{"compound": "TiNbO4", "space_group": "Cmmm, orthorhombic", "method": "PBEsol", "density of states within about 0.2 eV of the Fermi level [states/eV per atom]": 0.567}
{"compound": "VI2", "space_group": "P-3m1", "method": "LDA", "volume [Å³ per atom]": 30}
{"compound": "Sr2SnTiO6", "space_group": "P4/mmm, tetragonal", "method": "PBE", "remark": "doubtful", "electron effective mass [electron masses]": 0.68}
{"compound": "WSn3STe7", "space_group": "Pm, monoclinic", "method": "LDA", "remark": "doubtful: it includes the strain energy of another functional's geometry", "formation energy [eV per atom]": -0.1}
{"compound": "SnSiO4", "space_group": "Cmmm, orthorhombic", "system": "under uniaxial strain of +1% in the [001] direction", "method": "HSE06@PBE", "computed band gap [eV]": 3.6}
{"compound": "BiIn3O6", "space_group": "R3, rhombohedral", "system": "-1% equibiaxial strain in (0001)", "method": "PBEsol", "computed smallest direct gap [eV]": 2.340}
{"compound": "Sn2GeSi5", "space_group": "Cm, monoclinic", "method": "PBEsol", "formation energy [eV per atom]": 0.1}
{"compound": "BaCu3Ga4", "space_group": "P4/mmm, tetragonal", "method": "PBE", "lattice constant a [Å]": 4.333, "lattice constant c [Å]": 8.255, "density [g/cm³]": 6.501, "mean distance to the nearest neighbour [Å]": 2.669}
{"compound": "Co2FeAl", "space_group": "Cmmm, orthorhombic", "system": "Cmmm site ordering, fraction of unlike pairs = 50%", "method": "EAM (force field)", "volume [Å³ per atom]": 12}
{"compound": "brookite TiO2", "system": "shear strain of +1.8% between the [010] and [001] directions", "method": "r2SCAN", "energy relative to the unstrained cell [meV/atom]": 1.064, "shear stress [GPa]": 1.797}
{"compound": "HfGeO4", "space_group": "I-4m2, tetragonal", "method": "PBE", "hole mass (harmonic mean over directions) [m_e]": 4.137, "shear modulus (Hill average) [GPa]": 59.50, "Young's modulus (Hill average) [GPa]": 160.4, "elastic constant C11 [GPa]": 308.6, "elastic constant C12 [GPa]": 94.71}
{"compound": "cubic Ag2O", "system": "under an applied pressure of 2 GPa", "method": "MACE-MPA-0 (machine-learned potential)", "volume [Å³ per atom]": 18, "experiment": "Ag2O (Pn-3m) at ambient pressure: volume = 17.98 Å³/atom (diffraction)"}